Computed values

WC gives CaZn2As2 [No. 164] an electron band mass of 0.19 m₀.
PET-MAD-S 1.6 (machine-learned potential) gives Ra2YAsO6 [No. 225] (remark: without LO-TO splitting) a highest-frequency Γ mode without LO–TO splitting of 586 1/cm.
TASK predicts that Hg7STe6 [No. 166] has a calculated band gap of 0.00 eV.
HISS+SOC predicts that InGa3AsSb3 [No. 8] (at 1.5 GPa) has a V/N of 22.5 Å³ per atom.
HSE06 hybrid DFT predicts that VGeBi [I4mm] has an E_form of 0.22 eV/atom.
DFT (PBEsol) gives ErPtBi [No. 216] (+1% biaxial strain in the (001) plane) a V/N of 24.8 Å³ per atom.
DD-r2SCANH predicts that fluorite CdF2 [No. 225] (-1.5% uniaxial strain along [111]) has a calculated band gap of 7.42 eV. Experimentally, unstrained CdF2 (Fm-3m) has an optical gap of 8.0 eV (reflection spectroscopy).
HSE06 hybrid DFT gives Ti2RhPtGa2 [P-6m2] an E_form of -0.91 eV/atom.